Calculated properties

| formula | space group | system | functional | remark | V/N [Å3/atom] | expt. |
|---|---|---|---|---|---|---|
| C₆H₇IO₃ | P1 | - | rVV10 | - | 10.6 | - |
| WMoSSe3 | Pm | +0.8% uniaxial strain along [010] | r2SCAN+D3(BJ) | - | 20.0 | - |
| SnY₂ZnN₄ | I4̄2m | - | rVV10 | - | 16.5 | - |
| NiRu₃Si₄ | R3 | - | PBEsol | - | 12.5 | - |
| Ba2PtNiO6 | Fm-3m | - | PBEsol | - | 12.7 | - |
| FeRuPt4Ni4 | P4mm | - | HSE12s | doubtful | 13.8 | - |
| Be₂Si₂P₃Bi | C2 | - | PBEsol | - | 18.7 | - |
| GaAlN2 | Cm | +1.5% biaxial strain in the (100) plane | PBEsol | - | 11.2 | - |
| β-WB | Cmcm | +1.6% uniaxial strain along [010] | HISS+SOC | - | 10.2 | unstrained WB (I41/amd): volume 10.27 Å³/atom (diffraction) |
| V2Pd3 | I4/mmm | -1.5% uniaxial strain along [110] | PBEsol | - | 13.8 | - |
| In₃Pd₂ | P6₃/mmc | - | rev-vdW-DF2 | - | 22.1 | - |
| Ti3Pd5 | P4/mmm | at 5 GPa | PBEsol | - | 14.7 | - |